PBE+U run on LuEu2Rh3Si8 in Immm finished: maximum local spin moment = 6.670 μB
DFT-HSE06 run on bismuth ferrite in R3m finished: maximum local spin moment = 4.118 μB; vs experiment: BiFeO3 (rhombohedrally distorted perovskite, R3c): ordered moment 4.11 μB (single crystal, for Fe)
PBE+U run on Ba4CoMoO8 in Cmmm finished: maximum local spin moment = 2.710 μB
DFT-r2SCAN run on TlFeSi2O6 in C222 finished: maximum local spin moment = 4.060 μB
r2SCAN+rVV10 run on TaMo3S5Se3 in P3m1, +3% biaxial strain in the (0001) plane (remark: doubtful) finished: maximum local spin moment = 0.454 μB
LAK run on H2MnO2 in C2/m, -1% [100] uniaxial strain finished: maximum local spin moment = 4.555 μB; vs experiment: unstrained H2MnO2 (P-3m1): ordered moment 4.95 μB (powder, for Mn, low-temperature magnetic structure determination)
PBE+D2 run on CuFeC2O6 in R-3, (0001) biaxial strain, ε = -1.5% finished: maximum local spin moment = 3.680 μB
DFT-PBE run on Mn2Co4SnSb in R-3m finished: maximum local spin moment = 3.187 μB
DFT-HSE06 run on NaMnVF6 in P42nm finished: maximum local spin moment = 4.640 μB
DFT-HSE06 run on calcium manganite in Pnma (remark: not the ground state) finished: maximum local spin moment = 2.915 μB; vs experiment: ordered moment 2.6 μB (for Mn)
DFT-PBE run on Na2CuF4 in P21/c, (100) biaxial strain, ε = +1.5% finished: maximum local spin moment = 0.714 μB
PBE+U run on CdMn2SiO5 in P4/nmm finished: maximum local spin moment = 4.640 μB
revPBE run on CoBr2, sheet finished: maximum local spin moment = 2.482 μB
DFT-r2SCAN run on NaLa4CoO8 in Cmmm finished: maximum local spin moment = 0.000 μB
DFT (LDA) run on V2InO4 in Fd-3m (remark: not the ground state; doubtful) finished: maximum local spin moment = 1.544 μB
DFT-r2SCAN run on CdCl2-type NiCl2 in R-3m, at 4.5 GPa finished: maximum local spin moment = 1.578 μB; vs experiment: NiCl2 (R-3m) at ambient pressure: ordered moment 2.11 μB (for Ni)
DFT-HSE06 run on HfZr2VN4 in Pmm2 finished: maximum local spin moment = 2.196 μB
DFT-PBEsol run on neodymium oxychloride in Cmme finished: maximum local spin moment = 2.825 μB
DFT-PBE run on HfTiVN3 in C2/m (remark: doubtful) finished: maximum local spin moment = 0.590 μB
DFT-r2SCAN run on K2Zn2Cr2O7 in Pnn2 finished: maximum local spin moment = 1.890 μB
r2SCAN+rVV10 run on goethite (HFeO2) in Pnma, (010)-layered antiferromagnetic order finished: maximum local spin moment = 4.007 μB; vs experiment: HFeO2 (goethite, Pnma): ordered moment 3.8 μB (for Fe)
r2SCAN+rVV10 run on L10 NiAu, (100)-layered antiferromagnetic order finished: maximum local spin moment = 0.007 μB
PBE+U run on LiHgCrF6 in P-31c finished: maximum local spin moment = 2.910 μB
LDA+U run on o-lithium manganese(III) oxide finished: maximum local spin moment = 3.666 μB; vs experiment: ordered moment 3.69 μB (for Mn, at 11 K, by neutron diffraction, on a powder)